According to LDA, Ni₄Fe (I4/m) has a cell volume per atom of 10 Å^3/atom.

According to PET-OMat-S (machine-learned potential), LiKCsP (R3m) (remark: without LO-TO splitting) has a highest phonon wavenumber at q = 0 (without LO–TO splitting) of 300 1/cm.

According to vdW-DF-cx, Mo₃WSe₈ (P-6m2) (uniaxial strain ε = +1.5% along [11-20]) has a calculated direct band gap of 1.304 eV.

According to PET-OMAD-S (machine-learned potential), CrB-type YGe (Cmcm) (+0.8% biaxial strain in the (001) plane) has a cell volume per atom of 22 Å^3/atom.

At the r2SCAN+rVV10 level, Ni₂RhCa₂ (Immm) shows an enthalpy of formation of -0.2 eV atom⁻¹.

At the HSEsol level, ZnVNb₆ (I4/mmm) shows a density of states within about 0.2 eV of the Fermi energy of 0.929 states/eV per atom.

At the rVV10 level, AsSeBr (P2₁/m) shows a cell volume per atom of 27 Å^3/atom.

At the MACE-MPA-0 (machine-learned potential) level, Rh₂Ru₇ (P-31m) shows a bulk modulus K of 322 GPa.

Experiment gives unstrained AlSb (F-43m) a volume of 28.86 Å³/atom (diffraction). At the r2SCAN level, zincblende aluminium antimonide (uniaxial strain ε = -3% along [111]) shows a cell volume per atom of 29 Å^3/atom.

At the PBEsol level, NaInGeO4 (I-4) shows a calculated band gap of 2.4 eV.

According to LDA, Ga2Te5 (I4/m) (+2.25% uniaxial strain along [100]) has a lowest zone-center optical phonon frequency (negative if imaginary) of 61.01 1/cm.

According to PET-OMat-S+D3(BJ) (machine-learned potential), ZrCa₆Se₈ (Fm-3m) (at p = 2 GPa) has a cell volume per atom of 25 Å^3/atom.